Within DFT (PBEsol), monoclinic Y2LuLaO6 (No. 6) (-1% [010] uniaxial strain) (remark: doubtful) is found to have a hole mass (harmonic mean over directions) of 1.079 m_e. orthorhombic SnW5Si9 (No. 42) was studied in DFT-LDA, where its calculated band gap equals 0.00 eV. As measured, MnNa6Cl8 (Fm-3m) has a volume of 23.59 Å³/atom (diffraction). Within MACE-MPA-0 (machine-learned potential), Suzuki phase MnNa6Cl8 is found to have a volume of 24.4 Å³/atom. When RuAl (Pm-3m) is measured, the volume is 13.39 Å³/atom (diffraction). Within LAK, B2 ruthenium aluminide is found to have a volume of 13.6 Å³/atom. cubic W3Ta (No. 225) was studied in TPSS, where its density of states within about 0.2 eV of the Fermi level equals 0.377 states/eV per atom and its mean Fermi velocity equals 7.939 10⁵ m/s. Measurements on Cu (Fm-3m) find a shear modulus of 48 GPa (polycrystal, 293 K), a Young's modulus of 120 GPa (hard drawn), a C11 of 168.4 GPa (cubic, single crystal, 298 K) and a C12 of 121.4 GPa (A1, single crystal, 298 K, adiabatic). Within DFT (PBE), cubic copper (No. 225) is found to have a density of states at the Fermi level of 0.307 states/eV per atom, a mean Fermi velocity of 10.89 10⁵ m/s, a shear modulus (Hill average) of 49.81 GPa, a Young's modulus (Hill average) of 133.5 GPa, an elastic constant C11 of 173.6 GPa and an elastic constant C12 of 122.2 GPa. tetragonal AlCuPt6 (No. 123) was studied in MACE-MPA-0 (machine-learned potential), where its elastic constant C44 equals 107.5 GPa, its Poisson's ratio (Hill average) equals 0.345, its longitudinal speed of sound in a polycrystal equals 4.258 km/s, its transverse speed of sound in a polycrystal equals 2.071 km/s and its elastic Debye temperature equals 281.6 K. cubic AlCo3F12 (No. 229) was studied in PBE+U, where its volume equals 13.6 Å³/atom. Within DFT (r2SCAN), a 2D sheet of GaIn3S4 (-0.5% in-plane biaxial strain) (remark: doubtful) is found to have an electron affinity of 4.25 eV. Within DFT (PBE), trigonal PbCdSTe (No. 156) (remark: doubtful: it includes the strain energy of another functional's geometry) is found to have a formation energy of -0.35 eV/atom. Within DFT (r2SCAN), cubic MgNi2Ge (No. 225) is found to have a density of states within about 0.2 eV of the Fermi level of 0.503 states/eV per atom and a mean Fermi velocity of 6.085 10⁵ m/s. Within HSEsol, trigonal Ti3HfO8 (No. 156) is found to have a calculated band gap of 4.90 eV. Within DFT (PBE), SrPbTi2O6 (Pmm2) (at 4 GPa) (remark: doubtful) is found to have a hole mass (harmonic mean over directions) of 1.475 m_e. Within DFT (r2SCAN), AuAsS (Pnma) (remark: doubtful: it includes the strain energy of another functional's geometry) is found to have a formation energy of 0.02 eV/atom. Within PET-OMat-S (machine-learned potential), MgHg3 (Pm-3m) is found to have a volume of 23.5 Å³/atom. Within DFT (PBEsol), orthorhombic Fe5Co3 (No. 35) (at p = 12 GPa) is found to have a density of states within about 0.2 eV of the Fermi level of 1.169 states/eV per atom, a spin polarisation near the Fermi level of -25.45 % and a largest spin moment on one atom of 2.410 μB. tetragonal TiMnLi2F8 (No. 82) was studied in PBE+U, where its net magnetic moment equals 0.42 μB/atom. Within DFT (r2SCAN), trigonal GaInSb2 (No. 156) is found to have a formation energy of -0.20 eV/atom. Within PET-OMAD-S (machine-learned potential), orthorhombic Ga3BP3Sb (No. 25) (remark: without LO-TO splitting) is found to have a highest zone-center phonon frequency of 576 cm-1. Experimentally, Si3N4 (P31c) has a formation enthalpy of -828.9 kJ/mol (α). alpha-silicon nitride was studied in MACE-MPA-0+D3(BJ) (machine-learned potential), where its formation energy equals -1.28 eV/atom. Within MACE-MPA-0 (machine-learned potential), tetragonal ZrCoP2 (No. 129) (+1% [001] uniaxial strain) is found to have a lowest optical phonon at the zone centre (negative if imaginary) of 89.50 cm⁻¹. MnPd (R-3m) was studied in DFT (PBEsol) (remark: not the ground state), where its density equals 9.296 g/cm³, its mean distance to the nearest neighbour equals 2.662 Å, its lattice constant a equals 2.808 Å, its lattice constant c equals 12.67 Å and its shortest distance from Pd to another atom equals 2.662 Å. Mg2LiPd3In2 (P-4m2) was studied in MACE-MPA-0 (machine-learned potential) (remark: without LO-TO splitting), where its highest zone-center phonon frequency equals 330 cm-1. orthorhombic Hf3ZrSi8 (No. 21) was studied in DFT (PBEsol), where its formation energy equals -0.63 eV/atom. tetragonal Pb2Na2Cl3I3 (No. 115) (at p = 1 GPa) was studied in DFT (PBE), where its mean electron effective mass equals 0.42 m_e. Ba2SrTi3O9 (Cmmm) (-2% biaxial strain in the (001) plane) was studied in DFT (r2SCAN) (remark: doubtful), where its hole mass (harmonic mean over directions) equals 1.180 m_e. Within PBE+U, cubic GdNaK2Cl6 (No. 225) is found to have a largest spin moment on one atom of 6.850 μB. monoclinic Mn3CsAs5O19 (No. 8) was studied in PBE+U, where its largest spin moment on one atom equals 3.210 μB. Within PET-OMat-S (machine-learned potential), Mn2SiTeO7 (Cm) (remark: without LO-TO splitting) is found to have a highest zone-center phonon frequency of 824 cm-1. Within DFT (PBEsol), Bi2CoFeO6 (R3) (remark: doubtful: the gap is so narrow that the bands may be inverted) is found to have a mean electron effective mass of 1.24 m_e. monoclinic Al3Ga2InP6 (No. 8) was studied in GFN1-xTB (tight binding), where its bulk modulus equals 71 GPa. hexagonal MoSeTe (No. 187) (+1.5% [1-100] uniaxial strain) was studied in PBE+D3(BJ), where its lowest optical phonon at the zone centre (negative if imaginary) equals 30.66 cm⁻¹.